1. RbVBr3 in P63/mmc, hexagonal, (10-10) facet, film 12.7 angstroms in thickness: r2SCAN maximum atom-resolved spin moment 2.660 μB
2. TiPtNiZn in I-4m2, (100) surface, 3.8 Å film: SevenNet-0 (machine-learned potential) γ_surf 1.32 J/m^2
3. Pt2NiAgAl6 in P3m1: PET-OMat-S (machine-learned potential) (remark: without LO-TO splitting) highest phonon wavenumber at q = 0 (without LO–TO splitting) 368 1/cm
4. L12 TiPd3: EAM (force field) volume 15.7 Å^3/atom; vs experimental value: volume = 13.94 Å³/atom (diffraction)
5. Sc5InAl2 in I4/mcm, tetragonal, Lu dopant on a Sc site (6-fold site), 1 out of 20: HSE06 energy of substitution 0.23 eV
6. CaRh2O6 in P-31m, trigonal: PBEsol+DMFT maximum dynamically screened moment of a d shell in the paramagnetic state 0.551 μB, largest instantaneous d-shell moment m_inst 1.567 μB
7. SrNi2Ge in P63/mmc, hexagonal, Ag dopant on a Ni site, 1 out of 16: LDA (remark: doubtful: it includes the strain energy of another functional's geometry) energy of substitution 0.75 eV
8. YZrZn2 in Fm-3m, cubic: BEEF-vdW DOS within ~0.2 eV of EF 1.077 states/eV per atom, average vF 2.395 10⁵ m/s
9. RbLaW2O8 in C2/m, Cl substituting for O (site 4 of 5), 1 in 16: r2SCAN (remark: doubtful: two programs disagree under PBEsol) maximum atom-resolved spin moment 0.371 μB
10. Nb3Au2 in I4/mmm, tetragonal, (110) facet, film 7.2 angstroms in thickness: r2SCAN electron work function 4.61 eV
11. NbTi3O8 in C2/m, monoclinic: r2SCAN (remark: doubtful: the average over energy may be far from the value at the Fermi level itself, and can even change the other way) DOS within ~0.4 eV of EF 0.488 states/eV per atom
12. WCo in R-3m, (11-20) surface, 5.4 Å film: HSE06 total magnetic moment per atom 0.80 μ_B/atom